Formula, Space group, System, Theory, Result, lab value
CdO, F-43m, -, MACE-MPA-0 (machine-learned potential), average volume per atom 17.1 A^3/atom, CdO (Fm-3m): volume = 12.94 Å³/atom (diffraction)
GeSi3O8, Cmmm, "Al substituting for Si (site 2 of 2), 1 in 6", PBEsol, "unit-cell parameter a 6.012 Å; cell length b 6.101 Å; c-axis lattice parameter 5.496 Å; doped-site bond distance d_avg, averaged over the 6 nearest neighbours 1.869 Å; ΔV/V (per-atom volumes) 1.936 %", -